First-principles data

1. monoclinic NbNi (P21/m, no. 11), at the lattice parameters of NiHf: AM05 DOS near E_F (about ±0.2 eV) 1.115 states/eV per atom, average band velocity magnitude at E_F 1.926 10⁵ m/s
2. tetragonal CaCo2Zr (P4/mmm, no. 123): DFT (LDA) (remark: doubtful) DOS near E_F (about ±0.2 eV) 0.757 states/eV per atom, average band velocity magnitude at E_F 2.175 10⁵ m/s
3. cubic AlOSc3 (Pm-3m, no. 221): LAK DOS near E_F (about ±0.2 eV) 0.700 states/eV per atom
4. tetragonal AlCuNb4 (I422, no. 97): DFT-PBEsol DOS near E_F (about ±0.2 eV) 0.881 states/eV per atom, G_Hill 81.36 GPa, Hill Young's modulus E_H 211.7 GPa, C11 256.5 GPa, C12 146.1 GPa, C13 131.1 GPa
5. Ag2Si (R-3m): hybrid DFT (HSE06) DOS near E_F (about ±0.2 eV) 0.192 states/eV per atom, G_Hill 31.03 GPa, Hill Young's modulus E_H 83.09 GPa, C11 138.1 GPa, C12 72.71 GPa, C13 50.53 GPa
6. trigonal GeMn5 (P-3m1, no. 164): optPBE-vdW (remark: doubtful) DOS near E_F (about ±0.2 eV) 1.260 states/eV per atom, spin polarization near the Fermi level 99.00 %, highest spin moment of any atom 2.558 Bohr magnetons
7. tetragonal CuMoPt2 (P4/mmm, no. 123): HSE12s DOS near E_F (about ±0.2 eV) 0.418 states/eV per atom, average band velocity magnitude at E_F 6.591 10⁵ m/s, G_Hill 115.6 GPa, Hill Young's modulus E_H 297.4 GPa, C11 452.0 GPa, C12 93.40 GPa
8. orthorhombic CoO3Sr2 (Immm, no. 71), at the lattice parameters of Ca2CoO3: DFT (LDA) DOS near E_F (about ±0.2 eV) 0.588 states/eV per atom, spin polarization near the Fermi level -77.46 %, highest spin moment of any atom 0.963 Bohr magnetons
9. AlB2-type niobium diboride (P6/mmm, no. 191), biaxially strained by +0.8% in the (10-10) plane: DFT-PBEsol DOS near E_F (about ±0.2 eV) 0.340 states/eV per atom, average band velocity magnitude at E_F 8.222 10⁵ m/s, strain energy 1.942 meV atom⁻¹, mean biaxial stress (tension positive) 5.146 GPa
10. WVC2 (R-3m), on the lattice of WTiC2: r2SCAN+SOC DOS near E_F (about ±0.2 eV) 0.564 states/eV per atom, average band velocity magnitude at E_F 5.342 10⁵ m/s
11. tetragonal ordered PdIn0.5Al0.5 (P4/mmm, no. 123): TPSS DOS near E_F (about ±0.2 eV) 0.326 states/eV per atom
12. L10 iron platinum (P4/mmm, no. 123), ε = +3% along [100], all other strain components zero: r2SCAN+rVV10 DOS near E_F (about ±0.2 eV) 0.658 states/eV per atom, average band velocity magnitude at E_F 5.011 10⁵ m/s, spin polarization near the Fermi level -59.42 %, highest spin moment of any atom 3.288 Bohr magnetons, strain energy 14.47 meV atom⁻¹, tension-positive uniaxial stress 10.54 GPa; vs experiment: FePt (P4/mmm): ordered moment 2.8 μB (for Fe, by neutron diffraction, on a bulk sample)